First-principles data

the beta-Ni₂P₂O₇ (110) surface (5.0 Å thick) was studied in vdW-DF-cx (remark: not the ground state; doubtful: it includes the strain energy of another functional's geometry), where its surface energy equals 0.96 J/m2.

Within DFT-HSE06, the Ba₂CdP₂ (100) surface (space group Cmc2₁, orthorhombic) (6.7 Å thick) is found to have an electron affinity of 2.33 eV.

Within DFT-r2SCAN, ScTa₂VRu₄ (space group P4/mmm, tetragonal) is found to have a density of states within about 0.4 eV of the Fermi level of 0.462 states/eV per atom, a spin polarisation near the Fermi level of 46.38 %, a largest spin moment on one atom of 1.633 μB and an energy of mixing from ScV3Ru4 and ScTa3Ru4 in the P4/mmm structure of -38.49 meV/atom.

Within DFT-PBEsol, the Y₂CoAg (110) surface (space group P4/mmm, tetragonal) (7.1 Å thick) is found to have a surface energy of 1.15 J/m2.

Within DFT-PBEsol, the Mg₃PdCu (100) surface (space group Cmcm, orthorhombic) (4.5 Å thick) is found to have a surface energy of 1.02 J/m2.

Within BEEF-vdW, the Y₄SeS₂ (112̄0) surface (space group R3̄m, rhombohedral) (5.8 Å thick) is found to have a density of states within about 0.2 eV of the Fermi level of 0.882 states/eV per atom.

The (100) surface of PdZrSb2 (space group P4/nmm) (6.3 Å film) was studied in DFT-PBEsol, where its work function equals 4.38 eV.

tetragonal Pb₃O₄ was studied in DFT-HSE06, where its formation energy equals -0.97 eV/atom. In experiments on it, the formation enthalpy is -718.6 kJ/mol (298 K, Kubaschewski thermochemical tables).

Within r²SCAN+SOC, Si substituting for Sb (site 1 of 2) in Ga7As5Sb2 (space group Cm) (1 in 6) (remark: doubtful: it includes the strain energy of another functional's geometry) is found to have a substitution energy of 0.53 eV.

Within DFT-r2SCAN, In substituting for Ga in SrCaPdGa (space group C2) (1 in 7) is found to have a substitution energy of 0.14 eV.

SrGeV₂O₈ (space group C2/m, monoclinic) was studied in DFT-PBEsol, where its formation energy equals -2.39 eV/atom.

A sheet of VSnS₄ (space group Pmn2₁, orthorhombic) (1L nanosheet) was studied in HISS, where its largest spin moment on one atom equals 1.065 μB.

Bi substituting for Al in NiAs-type AlAs (space group P6₃/mmc) (12.5% Bi-doped) was studied in DFT-r2SCAN, where its lattice constant a equals 3.800 Å, its lattice constant c equals 6.183 Å, its mean distance from the doped site to its 6 nearest neighbours equals 2.837 Å and its change in volume per atom equals 7.270 %.

the Co₃PtPd (112̄0) surface (space group R3m, rhombohedral) (9.2 Å thick) was studied in DFT-PBEsol, where its mean distance to the nearest neighbour equals 2.433 Å, its distance between the film's outermost nuclei equals 8.009 Å and its shortest distance between two atoms equals 2.284 Å.

HfPtNiIn (space group F4̄3m, cubic) was studied in DFT-HSE06, where its density of states within about 0.2 eV of the Fermi level equals 0.465 states/eV per atom and its mean Fermi velocity equals 5.537 10⁵ m/s.

Within DFT-r2SCAN, a neutral In-on-Ca antisite in Ca2Au3InAl4 (space group P-4m2) (30-atom cell) is found to have a density of states within about 0.4 eV of the Fermi level of 0.388 states/eV per atom.

Within HSEsol, a (11-20) film of CaCu₂Al (≈10-Å-thick layer) is found to have a work function of 3.81 eV.

Within HISS, the VMo₆ (0001) surface (space group R3̄m, rhombohedral) (6.3 Å thick) is found to have a theoretical band gap of 0.00 eV.

Within TASK, a sheet of O3-NiO₂ (4 ML) is found to have an electron affinity of 7.00 eV.

The neutral Pd_Te defect in PdCr₂Te₄ (space group I4₁/amd, tetragonal) (28-site supercell) was studied in PBEsol+DMFT, where its largest lasting moment of a d shell in the paramagnet equals 3.498 μB and its largest instantaneous moment of a d shell equals 3.702 μB.

Within SevenNet-l3i5 (machine-learned potential), a neutral H interstitial in HfTa3C2 (space group P63/mmc) (48-atom cell, from the pure elements) is found to have a formation energy of -0.69 eV.

Within PET-OMAD-S (machine-learned potential), Sn substituting for As in filled skutterudite LaRu4As12 (space group Im-3) (1 in 24) is found to have a substitution energy of 0.88 eV.

A neutral N interstitial in CaLa2CSn (space group P4/mmm) (30-atom cell, from the pure elements) was studied in PET-OMAD-S (machine-learned potential), where its formation energy equals -1.04 eV.

Within WC, Cs₄MgP₂ (space group R3̄m, rhombohedral) is found to have a hole mass (harmonic mean over directions) of 1.475 m_e.

A neutral H interstitial in rock-salt LaSb (space group Fm-3m) (32-atom cell, Sb-rich) was studied in DFT-HSE06 (remark: doubtful: it includes the strain energy of another functional's geometry), where its formation energy equals 0.99 eV.

The neutral V_Au defect (8-fold site) in MgAu₆ (space group P4/mmm, tetragonal) (28-site supercell) was studied in r²SCAN+SOC, where its density of states within about 0.4 eV of the Fermi level equals 0.269 states/eV per atom.

The (11-20) surface of Cd3Zn2S2Te3 (space group R3m) (4.3 Å film) was studied in HSE12s, where its electron affinity equals 3.14 eV.

Within optB88-vdW, TaCr₃Al₂C₂ (space group P3m1, trigonal) is found to have a density of states within about 0.4 eV of the Fermi level of 0.759 states/eV per atom.

A sheet of V₂Sn₃S₁₀ (space group C2/m, monoclinic) (2 ML) was studied in DFT-r2SCAN, where its magnetic moment equals 0.13 μB/atom.

The neutral V_W defect (12-fold site) in a sheet of WSTe (36 atoms per supercell, pure elements as reference) was studied in DFT-PBEsol, where its formation energy equals 3.94 eV.

the W₅Ir₄Ni (101) surface (space group P4/mmm, tetragonal) (10.8 Å thick) was studied in DFT-r2SCAN, where its mean distance to the nearest neighbour equals 2.619 Å, its distance between the film's outermost nuclei equals 10.00 Å and its shortest distance between two atoms equals 2.507 Å.

Within DFT-PBEsol, a neutral Ta vacancy (next to 4 Au, 4 Nb and 6 Ta) in Ta3Nb2Au (space group P4/mmm) (24-atom cell) is found to have a density of states within about 0.4 eV of the Fermi level of 0.980 states/eV per atom.